Q: What does r2SCAN give for Zr2TiNi4Sb4 (space group I-42m)?
A: The a-axis length is 6.007 angstrom and the lattice constant c is 11.91 angstrom.

Task: estimate the r2SCAN result for orthorhombic Ca2CoNiN2 (space group Pmmm) (remark: doubtful: the cells may be in different spin or electronic states, so their differences needn't come from the stated change).
Answer: a-axis length 3.486 angstrom, lattice parameter b 3.520 angstrom and lattice constant c 7.100 angstrom

Task: estimate the r2SCAN result for Bi substituting for Cd (Bi_Cd) in tetragonal Mg2CdZnO4 (space group I-42m) (1 in 8).
Answer: a-axis length 4.723 angstrom, lattice constant c 9.296 angstrom, avg. dopant–NN distance (4 neighbors) 2.237 angstrom and lattice volume change on a per-atom basis 1.242 %

Task: estimate the r2SCAN result for tetragonal Co2AuS4 (space group I41/amd).
Answer: a-axis length 6.832 angstrom and lattice constant c 9.667 angstrom

Task: estimate the r2SCAN result for Fe substituting for Al in Nb4AlC3 (space group P63/mmc) (25% Fe).
Answer: a-axis length 3.141 angstrom, lattice constant c 24.19 angstrom, avg. dopant–NN distance (12 neighbors) 2.977 angstrom and lattice volume change on a per-atom basis -0.442 %

Task: estimate the PBEsol result for a thin (11-20)-oriented layer of KIrS2 (about 11 Å thick (on the ordered crystal's own axes)).
Answer: a-axis length 6.363 angstrom, lattice parameter b 6.818 angstrom, mean nearest-neighbour distance 2.505 angstrom and thickness between the outermost atoms 10.48 angstrom

Q: What does HSE06 give for triclinic Ba2CN2BrCl (space group P1)?
A: The a-axis length is 4.616 angstrom, the lattice parameter b is 5.577 angstrom, the lattice constant c is 7.819 angstrom, the density is 3.922 g cm⁻³, the mean nearest-neighbour distance is 2.246 angstrom and the average distance from Cl to its 4 nearest neighbors is 3.252 angstrom.

Task: estimate the PBEsol result for Ca5Bi3O (space group Fmmm).
Answer: a-axis length 11.70 angstrom, lattice parameter b 11.77 angstrom and lattice constant c 14.47 angstrom

Task: estimate the r2SCAN result for C49 titanium disilicide (space group Cmcm).
Answer: a-axis length 3.529 angstrom, lattice parameter b 13.54 angstrom and lattice constant c 3.563 angstrom
In the lab, TiSi2 (Cmcm) shows a = 3.55, b = 13.49, c = 3.55 Å (film, X-ray diffraction, on the paper's own axes).

Q: What does PBEsol give for a (100) film of CaPd4In2 (about 8 Å thick (on the ordered crystal's own axes))?
A: The a-axis length is 7.948 angstrom, the lattice parameter b is 8.540 angstrom, the mean nearest-neighbour distance is 2.741 angstrom and the thickness between the outermost atoms is 6.486 angstrom.

Q: What does r2SCAN give for monoclinic Hf3TiC2N2 (space group C2/m)?
A: The a-axis length is 5.540 angstrom, the lattice parameter b is 3.199 angstrom and the lattice constant c is 20.90 angstrom.

Q: What does r2SCAN give for Pb substituting for Al (site 2 of 2) in Zr8Al4CN3 (space group P-3m1) (1 in 12)?
A: The a-axis length is 3.269 angstrom, the lattice constant c is 28.96 angstrom, the avg. dopant–NN distance (12 neighbors) is 3.159 angstrom and the lattice volume change on a per-atom basis is 0.653 %.

Task: estimate the r2SCAN result for Cl substituting for O (Cl_O) (3-fold site) in orthorhombic CsOsNO3 (space group Pnma) (1 in 12).
Answer: a-axis length 8.640 angstrom, lattice parameter b 7.153 angstrom, lattice constant c 8.352 angstrom, average distance from the dopant site to its nearest neighbor 2.248 angstrom and lattice volume change on a per-atom basis 4.148 %

Q: What does r²SCAN+rVV10 give for monoclinic Ge2SbSe3 (space group P21/m)?
A: The a-axis length is 7.899 angstrom, the lattice parameter b is 3.707 angstrom, the lattice constant c is 10.62 angstrom, the density is 5.384 g cm⁻³, the mean nearest-neighbour distance is 2.534 angstrom and the β (conventional cell) is 90.05 °.

Task: estimate the r2SCAN result for hexagonal SrAu6Ga4 (space group P-6m2).
Answer: a-axis length 7.424 angstrom and lattice constant c 4.350 angstrom

Q: What does r2SCAN give for Ti4FeRh (space group P4/mmm)?
A: The a-axis length is 3.017 angstrom, the lattice constant c is 9.672 angstrom, the density is 6.605 g cm⁻³, the mean nearest-neighbour distance is 2.619 angstrom and the average distance from Fe to its 8 nearest neighbors is 2.575 angstrom.

Task: estimate the r2SCAN result for Pb substituting for Sn (Pb_Sn) (site 2 of 2) in rhombohedral MgGeSn2O6 (space group R3) (1 in 8).
Answer: a-axis length 5.430 angstrom, lattice constant c 14.62 angstrom, avg. dopant–NN distance (6 neighbors) 2.205 angstrom and lattice volume change on a per-atom basis 1.560 %

Q: What does r2SCAN give for O substituting for B (O_B) in hexagonal aluminum diboride (AlB2) (space group P6/mmm) (3.12% O)?
A: The a-axis length is 3.024 angstrom, the lattice constant c is 3.266 angstrom, the avg. dopant–NN distance (3 neighbors) is 1.670 angstrom and the lattice volume change on a per-atom basis is 1.732 %.

Task: estimate the r2SCAN result for Hf substituting for Sc in ScCo3B2 (space group P6/mmm) (1 in 6).
Answer: a-axis length 4.866 angstrom, lattice constant c 2.935 angstrom, avg. dopant–NN distance (20 neighbors) 2.835 angstrom and lattice volume change on a per-atom basis -0.094 %

Task: estimate the rev-vdW-DF2 result for monoclinic zirconium tungstate (ZrW2O8) (space group C2/m).
Answer: a-axis length 10.31 angstrom, lattice parameter b 5.950 angstrom, lattice constant c 5.856 angstrom, density 5.425 g cm⁻³, mean nearest-neighbour distance 1.813 angstrom and average distance from Zr to its 6 nearest neighbors 2.084 angstrom
Experimentally, ZrW2O8 (cubic, P213) has a density of 5210 kg/m³, or 5.21 g/cm³.

Q: What does r2SCAN give for Cd substituting for Sb (Cd_Sb) (4-fold site) in orthorhombic LaCu2Sb2 (space group Cmme) (1 in 12)?
A: The a-axis length is 6.445 angstrom, the lattice parameter b is 6.451 angstrom, the lattice constant c is 10.45 angstrom, the avg. dopant–NN distance (4 neighbors) is 2.649 angstrom and the lattice volume change on a per-atom basis is -1.054 %.

Q: What does r2SCAN give for Nb substituting for Ru (Nb_Ru) in B2 TiRu (25% Nb)?
A: The a-axis length is 3.108 angstrom, the avg. dopant–NN distance (8 neighbors) is 2.691 angstrom and the lattice volume change on a per-atom basis is 4.081 %.

Task: estimate the r2SCAN result for monoclinic Fr2Tl3I5 (space group C2/m).
Answer: a-axis length 18.72 angstrom, lattice parameter b 5.129 angstrom and lattice constant c 13.31 angstrom

Task: estimate the HSE06 result for Rh substituting for Mg (Rh_Mg) in orthorhombic magnesium silicon nitride (1 in 8).
Answer: a-axis length 5.236 angstrom, lattice parameter b 6.570 angstrom, lattice constant c 4.922 angstrom, avg. dopant–NN distance (4 neighbors) 2.178 angstrom and lattice volume change on a per-atom basis 0.137 %